{"formula": "rhombohedral B4AlNP4", "sg": "#160", "xc": "DFT-PBEsol", "remark": "without LO-TO splitting", "top zone-centre optical mode [cm⁻¹]": 893}
{"formula": "monoclinic Mg2GeSiN4", "sg": "#7", "case": "ε_[100] = -1%, uniaxial", "xc": "DFT (LDA)", "volume [Å^3/atom]": 10.9}
{"formula": "pyrite-type CdS2", "case": "ε_[111] = +2%, uniaxial", "xc": "optB88-vdW", "volume [Å^3/atom]": 22.0}
{"formula": "trigonal InGa5P3As3", "sg": "#156", "xc": "DFT-PBE", "lowest optical phonon frequency at Γ (imaginary shown as negative) [cm⁻¹]": 38.67}
{"formula": "cubic lanthanum lead tantalum oxide LaPb2TaO6", "sg": "#225", "xc": "DFT-r2SCAN", "volume [Å^3/atom]": 16.0}
{"formula": "2H-aluminum monophosphide", "xc": "DFT-PBE", "static dielectric constant": 10.5, "measured": "AlP (F-43m): static permittivity 9.8 (300 K)"}
{"formula": "InAlO3", "sg": "R3c", "case": "+1.5% biaxial strain in the (0001) plane", "xc": "PBE+D3(BJ)", "remark": "doubtful", "hole effective mass (harmonic mean over directions) [m0]": 3.635}
{"formula": "rhombohedral calcium palladium fluoride CaPdF6", "sg": "#148", "case": "biaxially strained by -1% in the (0001) plane", "xc": "DFT-PBEsol", "unit-cell edge length a [Å]": 5.172, "cell parameter along the c axis [Å]": 14.65, "calculated density [g/cm3]": 3.823, "average nearest-neighbor distance [Å]": 1.956, "shortest center-to-vertex distance in the F coordination polyhedron [Å]": 1.912, "longest F bond length in the first coordination shell [Å]": 1.912, "measured": "unstrained CaPdF6 (LiSbF6 type, R-3): a = 5.19 Å, density 3.81 g/cm³ (X-ray)"}
{"formula": "zinc-blende cadmium(II) selenide", "sg": "#216", "xc": "DFT-PBEsol", "calculated density [g/cm3]": 5.640, "average nearest-neighbor distance [Å]": 2.635, "unit-cell edge length a [Å]": 6.086, "average Se-site bond length (4 nearest neighbors) [Å]": 2.635, "measured": "density 5.66 g/cm³ (zinc blende), a = 6.05 Å (sphalerite, 298 K)"}
{"formula": "C15 ScAl2", "xc": "SCAN", "N(E) within ~0.2 eV of EF [states/eV per atom]": 0.553}
{"formula": "calcium dichloride", "case": "2D slab, ε_biax = +2.4% in plane", "xc": "MACE-MPA-0 (machine-learned potential)", "E_strained − E_unstrained [meV atom⁻¹]": 5.044, "average in-plane stress (tensile positive) [N/m]": 0.643}
{"formula": "GeSnSe4", "case": "2D slab, ε_biax = +0.8% in plane", "xc": "DFT-PBE", "conduction band minimum below the vacuum level [eV]": 5.59}
{"formula": "monoclinic Co2Pt3Ni intermetallic", "sg": "#12", "case": "(001)-plane biaxial strain: -1.5%, cell clamped out of plane", "xc": "EAM (force field)", "E_strained − E_unstrained [meV atom⁻¹]": 8.987, "average in-plane stress (tensile positive) [GPa]": -7.654}
{"formula": "cubic gallium monophosphide", "sg": "#216", "case": "using the GaAs cell parameters", "xc": "LAK", "remark": "without LO-TO splitting", "top zone-centre optical mode [cm⁻¹]": 302, "measured": "unstrained GaP (zinc blende, F-43m): highest zone-centre phonon 367 cm⁻¹ (Raman spectroscopy)"}
{"formula": "anatase-type zirconium oxide", "case": "biaxially strained by -2% in the (110) plane", "xc": "DFT-PBEsol", "volume [Å^3/atom]": 14.0, "measured": "unstrained ZrO2 (P21/c): volume 11.74 Å³/atom (diffraction)"}
{"formula": "monoclinic barium lanthanum niobium oxide Ba2LaNbO6", "sg": "#12", "case": "biaxially strained by -1.2% in the (001) plane", "xc": "DFT-r2SCAN", "volume [Å^3/atom]": 16.0, "measured": "unstrained Ba2LaNbO6 (C2/m): volume 16.10 Å³/atom (diffraction)"}
{"formula": "AuPS4", "sg": "I-4", "xc": "PET-OMAD-S (machine-learned potential)", "remark": "doubtful: it relaxed to a cell whose proportions differ from the given one's by over 8%", "lowest optical phonon frequency at Γ (imaginary shown as negative) [cm⁻¹]": 83.10}
{"formula": "trigonal InGa3N3Sb", "sg": "#156", "xc": "rev-vdW-DF2", "N(E) within ~0.2 eV of EF [states/eV per atom]": 0.146}
{"formula": "tetragonal calcium manganese selenide CaMnSe3", "sg": "#87", "xc": "DFT-PBEsol", "remark": "not the ground state; doubtful: the cell's symmetry or starting geometry may have kept it from a lower structure", "N(E) within ~0.2 eV of EF [states/eV per atom]": 0.339, "largest on-site spin moment [μ_B]": 3.311}
{"formula": "trigonal Cd3S2Se", "sg": "#156", "xc": "DFT-r2SCAN", "remark": "doubtful: it includes the strain energy of another functional's geometry", "enthalpy of formation [eV atom⁻¹]": -0.79}
{"formula": "orthorhombic zirconium tungsten silicide ZrWSi4", "sg": "#22", "xc": "MACE-MPA-0 (machine-learned potential)", "lowest optical phonon frequency at Γ (imaginary shown as negative) [cm⁻¹]": 117.2}
{"formula": "Si2CSn", "sg": "R3m", "xc": "rev-vdW-DF2", "unit-cell edge length a [Å]": 3.087, "cell parameter along the c axis [Å]": 24.80, "calculated density [g/cm3]": 4.549, "average nearest-neighbor distance [Å]": 2.107, "shortest center-to-vertex distance in the Si coordination polyhedron [Å]": 1.885, "longest Si bond length in the first coordination shell [Å]": 1.915}
{"formula": "Ge9C", "sg": "Cm", "case": "+3% biaxial strain in the (010) plane, other dimensions held", "xc": "GFN1-xTB (tight binding)", "N(E) within ~0.2 eV of EF [states/eV per atom]": 0.040, "E_strained − E_unstrained [meV atom⁻¹]": 20.06, "average in-plane stress (tensile positive) [GPa]": 4.614}
{"formula": "hexagonal TiSiC2", "sg": "#186", "xc": "PET-OMat-S (machine-learned potential)", "K0 [GPa]": 179}